Computed values

r2SCAN, from the Fermi surface run on B31 nickel monosilicide finished: average plasma frequency = 5.43 eV; vs expt.: plasma energy 3.8 eV (Drude fit to optical constants)
r2SCAN, from the Fermi surface run on NaSn2As2 [R-3m] finished: average plasma frequency = 2.68 eV
r2SCAN, from the Fermi surface run on CaNi4B [P6/mmm] finished: average plasma frequency = 3.16 eV
r2SCAN, from the Fermi surface run on Ba3Ga3As [Imm2] finished: average plasma frequency = 1.85 eV
r2SCAN, from the Fermi surface run on KSrNb2O6 [P4/mmm] finished: average plasma frequency = 3.71 eV
r2SCAN, from the Fermi surface run on TaVSi4 [P2] finished: average plasma frequency = 2.85 eV
r2SCAN, from the Fermi surface run on BaPtSi [P213] finished: average plasma frequency = 2.49 eV
r2SCAN, from the Fermi surface run on CaRhCu [Pnma] finished: average plasma frequency = 2.02 eV
r2SCAN, from the Fermi surface run on Ti6IrGa [Pm-3] finished: average plasma frequency = 2.55 eV
r2SCAN, from the Fermi surface run on W2Si [Fddd] finished: average plasma frequency = 3.32 eV
r2SCAN+rVV10, from the Fermi surface run on MgAu2 [Pnma] finished: average plasma frequency = 6.93 eV
r2SCAN+rVV10, from the Fermi surface run on WC-type hafnium monosulfide finished: average plasma frequency = 1.01 eV
r2SCAN, from the Fermi surface run on TiV3C4 [I4/mmm] finished: average plasma frequency = 5.09 eV
r2SCAN, from the Fermi surface run on Ta2AuAl3 [P63/mmc] finished: average plasma frequency = 2.68 eV
r2SCAN, from the Fermi surface run on Sc5GeS4 [I4/m] finished: average plasma frequency = 4.71 eV
r2SCAN, from the Fermi surface run on NbFeB [P-62m] finished: average plasma frequency = 2.22 eV